DFT results

PBEsol run on Ca3Ni4Si4 (I-43m), neutral Si vacancy, 33-atom cell, from the pure elements finished: formation enthalpy = 1.76 eV
PBEsol run on HfZrPdS₆ (P1) finished: D_calc = 5.209 g cm⁻³, mean nearest-neighbour (NN) spacing = 2.318 Å, a = 3.416 Å, unit-cell edge length b = 5.818 Å, lattice parameter c = 9.827 Å, mean bond length at the Zr site for 7-fold coordination = 2.612 Å
HSEsol run on In₃Ga₃P₄As₂ (Pmm2) finished: computed width of the largest electronic gap close to EF = 1.179 eV, computed E_LUMO − E_HOMO = 1.179 eV
HSE06 run on tetragonal scheelite BiVO4 (I41/a), Y substituting for V, 12.5% Y finished: lattice parameter c = 11.84 Å, avg. dopant–NN distance (4 neighbors) = 2.195 Å, per-atom volume change ΔV/V0 = 4.338 %
PBEsol run on Co₂Pt₅Ni₃ (C2/m), (100) facet, slab thickness = 4.1 Å finished: work function φ = 4.99 eV
vdW-DF run on Cs4Mg2SnSi (Amm2) finished: atomic volume = 47.5 Å³ per atom
PBEsol run on TiPdNiAu (I-4m2), (100) surface, 7.7 Å film finished: surface formation energy = 2.22 J m⁻²
r2SCAN run on WPtNi₂ (I4̄m2) finished: average DOS within approximately ±0.2 eV of the Fermi level = 0.623 states/eV per atom, average Fermi velocity = 3.324 10⁵ m/s
r2SCAN run on Y₃ZnAl₂ (P3̄m1) finished: atomic volume = 23.2 Å³ per atom
BEEF-vdW run on ScHfIrCo (F4̄3m), (110) facet, slab thickness = 6.7 Å finished: work function φ = 4.25 eV
r2SCAN run on ordered Sn₀.₂₅Ge₀.₇₅ (R3̄) finished: computed E_gap = 0.00 eV
PBEsol run on Pt₃In₂ (P6₃/mmc), substitutional Ge on the Pt site, 1 out of 24 finished: average DOS within approximately ±0.4 eV of the Fermi level = 0.279 states/eV per atom
HSE06 run on NaH3Co2Mo2O10 (C2/m), N substituting for O (next to 1 Mo), 1 in 20 finished: computed width of the largest electronic gap close to EF = 2.128 eV, computed E_LUMO − E_HOMO = 2.128 eV, cell spin magnetic moment = 13 μB, largest single-site spin moment (m_max) = 2.936 μB
r2SCAN run on ZnGa₂SnN₄ (Pmm2), substitutional vanadium on the Sn site, 1 out of 4 finished: a = 3.256 Å, unit-cell edge length b = 6.485 Å, lattice parameter c = 4.627 Å, avg. dopant–NN distance (4 neighbors) = 1.904 Å, per-atom volume change ΔV/V0 = -1.875 %
SCAN+rVV10 run on ordered Zr₀.₂₅Ti₀.₇₅N (Pmmm), substitutional Bi on the Ti site (site 1 of 2), 1 out of 12 finished: average DOS within approximately ±0.4 eV of the Fermi level = 0.353 states/eV per atom
HSE06 run on Mg3Se2Te (Cc), Sb substituting for Te, 1 in 8 finished: a = 7.508 Å, unit-cell edge length b = 13.04 Å, lattice parameter c = 7.429 Å, avg. dopant–NN distance (4 neighbors) = 2.815 Å, per-atom volume change ΔV/V0 = 0.122 %
AK13 run on TeSePtS₆ (Cm) finished: electron effective mass = 0.97 m_0
HSE06 run on MgTiTa₂O₈ (C2), neutral Ta vacancy defect (6-fold site), 24-atom host supercell, chemical potentials taken from the elemental phases (remark: doubtful: it includes the strain energy of another functional's geometry) finished: formation enthalpy = 17.32 eV
PBEsol run on alpha-WB, (100) facet, slab thickness = 6.2 Å finished: work function φ = 4.67 eV
HSE06 run on TiIrZn₂ (F4̄3m), (110) facet, slab thickness = 8.6 Å finished: computed E_gap = 0.00 eV
HSE06 run on Ag₂GeS₃ (P2₁/c) finished: computed E_gap = 2.21 eV [experiment: Ag2GeS3 (Cmc21): band gap = 1.98 eV (optical absorption edge)]
r2SCAN run on Cd₂HgSeTe₂ (Cmc2₁), (010) facet, slab thickness = 11.7 Å finished: surface formation energy = 0.20 J m⁻²
r2SCAN run on Mg₃YPd₄ (P4/mmm), neutral Y vacancy defect, 32-atom host supercell, chemical potentials taken from the elemental phases finished: formation enthalpy = 3.02 eV
AM05 run on TiTaW₂ (F4̄3m), (110) facet, slab thickness = 6.7 Å (remark: doubtful: it includes the strain energy of another functional's geometry) finished: surface formation energy = 3.06 J m⁻²
HSE06 run on PdNb₂S₂Se₄ (C2/m), neutral interstitial O, 27-atom host supercell finished: average DOS within approximately ±0.4 eV of the Fermi level = 0.133 states/eV per atom
GAM run on SrAuP (Immm), substitutional S on the P site, 1 out of 8 finished: average DOS within approximately ±0.4 eV of the Fermi level = 0.138 states/eV per atom
PET-OMat-S (machine-learned potential) run on KAlSe2 (C2/c) finished: formation energy = -1.15 eV per atom
PBEsol+DMFT run on PtPdNi2 (R-3m) finished: largest local d moment surviving at long times in the paramagnet = 0.563 μB, largest instantaneous d-shell moment m_inst = 1.056 μB, quasiparticle mass enhancement = 2.452
PBEsol run on Ti₅NbCN₅ (P3m1), neutral C interstitial, 48-atom host supercell finished: average DOS within approximately ±0.4 eV of the Fermi level = 0.374 states/eV per atom
r2SCAN+rVV10 run on TaMn4Al3 (P4/mmm), (110) surface, 4.2 Å film finished: net spin moment = 1.59 μ_B/atom
r2SCAN run on Ag2CO3 (P21/m), Zn substituting for C, 1 in 6 (remark: doubtful) finished: substitutional energy = 3.06 eV
HISS run on PtNi₂Cu₃ (P3m1), (112̄0) facet, slab thickness = 7.8 Å (remark: doubtful: the run may have ended in a false, metastable or unconverged electronic or spin state) finished: average DOS within approximately ±0.2 eV of the Fermi level = 0.228 states/eV per atom, spin polarization near EF = -2.83 %